First-principles data

MoSeS in C2/m ((100) in-plane biaxial strain of -2%) was studied in PBE+D3(BJ), where its calculated band gap E<sub>g</sub> equals 0.81 eV. Experiment gives MoSeS (P3m1) a band gap of 1.96 eV (film, 1 layer, 13 K, scanning tunnelling spectroscopy).

Within GGA-PBEsol, TiNi in R-3m (at a pressure of 9 GPa) is found to have a calculated band gap E<sub>g</sub> of 0.00 eV. In the lab, TiNi (austenite, Pm-3m) at ambient pressure shows a band gap of 0 eV (metallic, no gap).

karelianite (V<sub>2</sub>O<sub>3</sub>) (ferromagnetic) was studied in WC, where its calculated band gap E<sub>g</sub> equals 0.00 eV. When V2O3 (C2/c) is measured, the band gap is 0.6 eV (at an unstated temperature).

Within GW (G0W0@PBE), GaAlN<sub>2</sub> in P3m1 ((0001) in-plane biaxial strain of +3%) is found to have a calculated band gap E<sub>g</sub> of 3.82 eV.

In<sub>2</sub>PI in P-6m2 (at a pressure of 1 GPa) was studied in HSE, where its calculated band gap E<sub>g</sub> equals 0.88 eV.

BaMnWSnO<sub>6</sub> in F-43m was studied in GGA-PBEsol, where its calculated band gap E<sub>g</sub> equals 0.00 eV.

Within vdW-DF-C09, AlB<sub>5</sub>P<sub>6</sub> in Amm2 (at a pressure of 1 GPa) is found to have a calculated band gap E<sub>g</sub> of 0.00 eV.

Within rSCAN, m-HfO<sub>2</sub> ((001) in-plane biaxial strain of -2.25%) is found to have a calculated band gap E<sub>g</sub> of 4.74 eV. As measured, unstrained HfO2 (monoclinic, P21/c) has a band gap of 6.0 eV (approximate).

Within HSE, cubic perovskite PbSnO<sub>3</sub> in Pm-3m is found to have a calculated band gap E<sub>g</sub> of 2.77 eV. When PbSnO3 (Fd-3m) is measured, the band gap is 2.8 eV (powder, UV-vis diffuse reflectance).

Tl<sub>4</sub>PbTe<sub>3</sub> in I4/mcm (under biaxial strain of +2.25% in the (001) plane, other dimensions fixed) was studied in PBE0, where its calculated band gap E<sub>g</sub> equals 1.29 eV. In experiments on unstrained Tl4PbTe3 (tetragonal, I4/mcm), the band gap is 0.19 eV (single crystal, ellipsometry / UV-vis diffuse reflectance).

AlPS<sub>4</sub> in P-42c ((001) in-plane biaxial strain of +1%) was studied in HSE06@PBE, where its calculated band gap E<sub>g</sub> equals 3.52 eV.

SrMn<sub>2</sub>As<sub>2</sub> in P-3m1 ((0001) in-plane biaxial strain of +2%) was studied in DFT-LDA (remark: not the ground state), where its calculated band gap E<sub>g</sub> equals 0.00 eV.